DFT results

We ran SOGGA11 on Ga3AgRh2 [P4/mmm] (remark: doubtful: it relaxed to a cell whose proportions differ from the given one's by over 8%) and found that its DOS within ~0.2 eV of EF is 0.405 states/eV per atom.
When Ca2SrO3 [P-3m1] is calculated with MACE-MPA-0+D3(BJ) (machine-learned potential), the VRH shear modulus G is 72.70 GPa, the Hill Young's modulus EH is 177.6 GPa, the C11 is 202.9 GPa, the C12 is 60.18 GPa, the C13 is 58.22 GPa and the C33 is 197.5 GPa.
We ran TASK on Ga2NP [R3m] (uniaxial [1-100] strain of -1%) and found that its DOS within ~0.2 eV of EF is 0.043 states/eV per atom.
We ran PET-OMat-S (machine-learned potential) on Ca2In3GaTe8 [Pm] (+2.4% biaxial strain in the (010) plane) and found that its cell volume per atom is 35.8 A^3/atom.
We ran TM on GaIn2NaI4 [P2/m] (uniaxial [001] strain of +1.5%) (remark: doubtful: the differences between the cells may be largely numerical noise or rounding) and found that its strain energy is 0.211 meV/atom and its tension-positive uniaxial stress is 0.154 GPa.
We ran vdW-DF-C09 on InLiSeTe [R3m] and found that its calculated Eg is 0.92 eV.
We ran PET-OMat-S (machine-learned potential) on NiLaGe [I4_1md] (remark: without LO-TO splitting) and found that its ω_max(Γ) is 230 cm^-1.
We ran HISS on TiOs2Si [Fm-3m] (remark: doubtful) and found that its calculated lowest direct bandgap is 1.746 eV.
We ran LDA on CuNiTiMg [F-43m] and found that its cell volume per atom is 13.1 A^3/atom.
We ran optB88-vdW on NaLiTe [P4/nmm] and found that its directional harmonic mean hole mass ⟨1/mh*⟩⁻¹ is 0.488 mₑ.
We ran PET-MAD-S 1.6 (machine-learned potential) on ScPt2Ga [I4/mmm] and found that its C44 is 53.50 GPa and its Poisson's ratio (Voigt–Reuss–Hill average) is 0.366.
We ran PBEsol on AuRb2F [R-3m] and found that its C13 is 14.90 GPa, its C33 is 34.62 GPa, its C44 is 13.42 GPa, its Poisson's ratio (Voigt–Reuss–Hill average) is 0.313, its isotropic aggregate VP is 2.262 km s⁻¹ and its transverse sound velocity vt of the polycrystalline aggregate is 1.179 km s⁻¹.
We ran r2SCAN on Ga6InP7 [R3m] (pressure: 6 GPa) and found that its cell volume per atom is 19.7 A^3/atom.
When h-BN [P63/mmc] (+3% shear strain between [11-20] and [1-100]) is calculated with HSE06, the calculated lowest direct bandgap is 5.936 eV. As measured, BN (hexagonal layered, P63/mmc) has a smallest direct gap of 6.36 eV (film, 300 K, photocurrent excitation spectroscopy).
We ran HSE06 on AlZn2Ba2 [Immm] and found that its cell volume per atom is 30.9 A^3/atom.
When Y2Se2Te [Immm] is calculated with LDA, the average electron effective mass is 0.33 mₑ.
When SiC [I2_12_12_1] is calculated with PBEsol (remark: without LO-TO splitting), the ω_max(Γ) is 864 cm^-1. When SiC (3-layer polytype, F-43m) is measured, the highest zone-centre phonon is 795 cm⁻¹ (Raman).
When BiLaNa2TeS3 [Pm] is calculated with PBEsol, the average ε∞ is 7.629 and the zero-frequency electronic refractive index (directional average) is 2.762.
When AgSbO2 [C2/c] is calculated with r2SCAN+D4, the lowest zone-center optical phonon frequency (negative if imaginary) is 25.81 cm^-1, the average ε∞ is 5.736 and the zero-frequency electronic refractive index (directional average) is 2.395.
When Al6Zr2Y [P6/mmm] is calculated with MACE-MPA-0 (machine-learned potential), the bulk modulus B0 is 95 GPa.
When Zn2HgCdS4 [I-42m] (lattice fixed to that of MgHgZn2S4) is calculated with EV93, the calculated lowest direct bandgap is 1.716 eV.
When SnIn2MgO6 [R3] is calculated with r2SCAN+D3(BJ), the average ε∞ is 4.016, the zero-frequency electronic refractive index (directional average) is 2.004 and the double refraction (ne − no) is -0.050.
When Ag2ScBO4 [I-4] is calculated with mTASK, the calculated Eg is 1.94 eV.
When L12 Co3Ta (under biaxial strain of +1.5% in the (001) plane, other dimensions fixed) is calculated with r2SCAN, the lowest zone-center optical phonon frequency (negative if imaginary) is 165.7 cm^-1.
When AuAg4 [I4/m] (at 5 GPa) is calculated with LDA, the DOS within ~0.2 eV of EF is 0.261 states/eV per atom.
We ran r2SCAN on Ru2AuAl3 [Cmmm] (remark: without LO-TO splitting) and found that its ω_max(Γ) is 346 cm^-1.
We ran MACE-MPA-0 (machine-learned potential) on GdGaO3 [R3c] and found that its E_form is -2.77 eV per atom.
We ran r2SCAN on B2Al2P3As [P3m1] and found that its directional harmonic mean hole mass ⟨1/mh*⟩⁻¹ is 0.357 mₑ.
We ran DSH on rock-salt GaN [Fm-3m] (-1% (111) biaxial strain) and found that its calculated lowest direct bandgap is 4.501 eV. Experiment gives unstrained GaN (2H, P63mc) a band gap of 3.39 eV (300 K).
We ran MACE-MPA-0 (machine-learned potential) on Cs2Sn2O3 [R-3m] and found that its E_form is -1.55 eV per atom.
When PtPdS4 [P2/m] is calculated with LDA (remark: doubtful: it includes the strain energy of another functional's geometry), the ΔE_mix vs. P-3m1 PdS2 and P-3m1 PtS2 is 9.098 meV/atom.
When Sc4CaSrO8 [F-43m] (+2.25% (110) biaxial strain) is calculated with rigid-ion Morse (force field), the strain energy is 8.642 meV/atom and the mean in-plane normal stress in the tension-positive convention is 4.444 GPa.